First-principles data

| Crystal | Space group | Case | Functional | Remark | Result | observed |
|---|---|---|---|---|---|---|
| monoclinic Mg$_{6}$Te$_{5}$Se | C2/m, no. 12 | - | r2SCAN | - | unit cell dimension a 7.197 Å; unit-cell parameter b 12.47 Å; c lattice constant 7.190 Å; D$_{calc}$ 4.711 g cm⁻³; avg. NN distance r$_{NN}$ 2.866 Å; angle β between the conventional lattice vectors a and c 109.5 ° | - |
| tetragonal CaNb$_{2}$O$_{6}$ | P4/mmm, no. 123 | - | r2SCAN | doubtful | CBM effective mass 0.43 m0 | - |
| orthorhombic AgC$_{6}$F$_{5}$ | Cmcm, no. 63 | - | GLLB-SC | - | CBM effective mass 1.56 m0 | - |
| orthorhombic CaCrF$_{5}$ | Immm, no. 71 | - | r2SCAN | - | E$_{f}$ -3.56 eV atom⁻¹ | - |
| orthorhombic SrSn$_{3}$Ti$_{4}$O$_{12}$ | Amm2, no. 38 | at 8 GPa | GW (G0W0@r2SCAN) | - | theoretical band gap E$_{g}$ 2.44 eV | - |
| trigonal Rh$_{3}$CuAl$_{2}$ | P3m1, no. 156 | - | r2SCAN | - | E$_{f}$ -0.43 eV atom⁻¹ | - |
| tetragonal InTaNi$_{2}$ | P4/mmm, no. 123 | on the lattice of AlTaNi2 | PBEsol | - | K$_{0}$ 299 GPa | - |
| cubic Hf$_{3}$NbN | Pm$\bar{3}$m, no. 221 | - | TM | - | E$_{f}$ -0.76 eV atom⁻¹ | - |
| rhombohedral Cd$_{5}$S$_{4}$Se | R3m, no. 160 | - | r2SCAN | - | m$_{h}$* (harmonic average over directions) 0.398 m0 | - |
| rhombohedral Sn$_{3}$Cu$_{2}$AgS$_{8}$ | R$\bar{3}$m, no. 166 | - | HSE06 | - | cell volume per atom 21.8 Å3/atom | - |
| NaH6PO6 | P212121 | at 5 GPa | r2SCAN | - | frequency of the lowest Γ-point optical mode (negative values denote imaginary frequencies) 75.68 cm⁻¹; average ε$_{∞}$ 2.319; mean long-wavelength refractive index 1.523 | NaH6PO6 (P212121) at ambient pressure: refractive index 1.4629 (at 589 nm) |
| monoclinic C$_{16}$H$_{6}$S$_{6}$ | C2/c, no. 15 | at 2 GPa | HSE06+D3(BJ) | - | cell volume per atom 11.3 Å3/atom | C16H6S6 (C2/c) at ambient pressure: volume 12.73 Å³/atom (160 K, diffraction) |